DFT results

Crystal & Space group & Case & Functional & Remark & Result & experiment \\
\hline
La₂PtSe & R-3m & - & DFT-PBEsol & doubtful & mean magnitude of the group velocity on the Fermi surface 2.846 10⁵ m/s & - \\
I₃F & Cmc2₁ & - & PBEsol+D3 & - & electron effective mass m* 0.29 m_0 & - \\
BaSrBiVO₆ & R3 & - & DFT-PBEsol & without LO-TO splitting & ω_max(Γ) 736 cm^-1 & - \\
GaAl₂P₂Sb & Imm2 & - & DD-RSH-CAM & - & calculated electronic band gap 1.43 eV & - \\
SrBiAs & Cmcm & - & DFT-r2SCAN & doubtful: it includes the strain energy of another functional's geometry & ΔH_f -0.80 eV atom⁻¹ & - \\
chalcostibite CuSbS₂ & - & external pressure of 6 GPa & DFT-r2SCAN & - & lowest optical phonon frequency at Γ (imaginary shown as negative) 27.78 cm^-1; Tr(κ_L)/3 at 300 K 4.399 W/m·K; isotropic average of the lattice thermal conductivity tensor at 300 K in the absence of isotopic disorder 4.418 W/m·K & CuSbS2 (Pnma) at ambient pressure: thermal conductivity 1.5 W/(m K) (300 K) \\
VBiO₅ & C2/c & ε_biax = -0.75% in the (001) plane & DFT-r2SCAN & - & longest Bi–neighbour distance in the first coordination sphere 2.122 Å; relative change in the (001) interplanar spacing 0.375 % & - \\
ordered Sn₀.₅Si₀.₃₇₅Ge₀.₁₂₅ & Cm & - & DFT-HSE06 & - & volume 27.4 A^3/atom & - \\